Simulation summary

formula  space group  system  method  remark  calculated band gap [eV]  experiment
2H-gallium monosulfide  -  -  r2SCAN meta-GGA  -  2.21  band gap 2.55 eV (derivative of transmittance and reflectance spectra)
monoclinic MoO$_8$Si$_7$Sr$_{24}$  Pm, no. 6  -  r2SCANh  -  0.92  -
monoclinic Al$_{10}$Cu$_3$GaO$_{18}$  C2/m, no. 12  -  r2SCAN meta-GGA  -  2.63  -
triclinic K$_{18}$Ni$_{10}$O$_{40}$Sn$_{11}$  P1, no. 1  -  r2SCAN+U  -  2.81  -
orthorhombic BeS$_2$Zn  Pmc2$_1$, no. 26  -  HSE06 hybrid DFT  -  4.36  -
orthorhombic ClF$_2$Sc  Cmcm, no. 63  -  HSE06+D3  -  5.93  -
tetragonal Al$_2$As$_8$Cd$_3$Sn$_3$  P$\bar{4}$2m, no. 111  -  HSE06 hybrid DFT  -  0.61  -
HgIF  P21/m  -  HSE06+D3  -  1.76  -
orthorhombic ClNZn$_2$  Pna2$_1$, no. 33  -  HSE06 hybrid DFT  -  3.60  band gap 3.21 eV
B4O3N2  Cmcm  start: r²SCAN  GW (G₀W₀@r2SCAN)  -  7.78  -
rhombohedral DyNaS$_2$  R$\bar{3}$m, no. 166  -  r2SCAN+rVV10  4f levels left out  2.59  -
monoclinic Ba$_2$Ca$_2$MgN$_6$Si$_2$  C2/c, no. 15  -  HSE06 hybrid DFT  -  3.25  -
PdCuBe4  F-43m  -  r2SCAN+rVV10  -  0.00  -
YCuSe2  P3m1  -  DD-RSH-CAM with spin-orbit coupling  -  2.14  -
tetragonal BaO$_7$Sr$_2$Ti$_2$  I4/mmm, no. 139  -  HSE06 hybrid DFT  -  3.38  -
BaSr2La9Cu6N12  C2/m  -  r2SCAN meta-GGA  -  0.00  -
triclinic BrF$_3$Nb$_4$O$_{22}$Ta$_6$  P1, no. 1  -  r2SCAN+D4  -  0.00  -
triclinic AlFGe$_3$HKMg$_6$O$_{14}$  P$\bar{1}$, no. 2  -  HSE06 hybrid DFT  -  5.08  -
hexagonal InBO$_3$ (indium orthoborate)  P6$_3$/m, no. 176  -  r2SCAN meta-GGA  -  3.15  InBO3 (calcite type, R-3c): band gap 5.3 eV (powder)
rhombohedral CdHfO$_3$ (cadmium hafnate)  R$\bar{3}$, no. 148  -  HSE06+D3  -  4.71  -
monoclinic N$_{13}$O$_3$Zr$_{14}$  Pm, no. 6  -  r2SCAN meta-GGA  -  0.00  -
tetragonal BLaP$_2$  I$\bar{4}$2d, no. 122  -  HSE06+D3  -  0.00  -
orthorhombic AgCuRbS$_4$V  Ama2, no. 40  -  r2SCAN meta-GGA  -  1.24  -
tetragonal In$_{31}$O$_{32}$Tc  P4mm, no. 99  -  HSE06 hybrid DFT  -  0.43  -
rhombohedral MoNa$_3$Nb$_3$O$_{12}$  R$\bar{3}$, no. 148  -  HSE06 hybrid DFT  -  4.79  -
tetragonal CsCuTe$_4$W  I$\bar{4}$, no. 82  -  DD-r2SCANH with spin-orbit coupling  -  1.31  -
orthorhombic ordered Mg$_{0.5}$Cd$_{0.5}$Te$_{0.25}$S$_{0.75}$  Pmn2$_1$, no. 31  -  r2SCAN+rVV10  -  2.33  -
orthorhombic AuLa$_2$  Pnma, no. 62  -  r2SCAN meta-GGA  -  0.00  -
triclinic MnO$_{14}$Rb$_3$Rh$_2$Sn$_4$  P$\bar{1}$, no. 2  -  HSE06 hybrid DFT  -  3.12  -
Sb2Po3  C2/m  -  HSE06 hybrid DFT  -  0.00  -
tetragonal ordered Mg$_{0.25}$Zn$_{0.75}$O  I$\bar{4}$2m, no. 121  -  r2SCAN+rVV10  -  1.80  Mg0.25Zn0.75O (alloy, P63mc): band gap 3.83 eV (film, optical absorption)
triclinic BiH$_2$O$_6$Sb  P1, no. 1  -  HSE06 hybrid DFT  -  2.52  -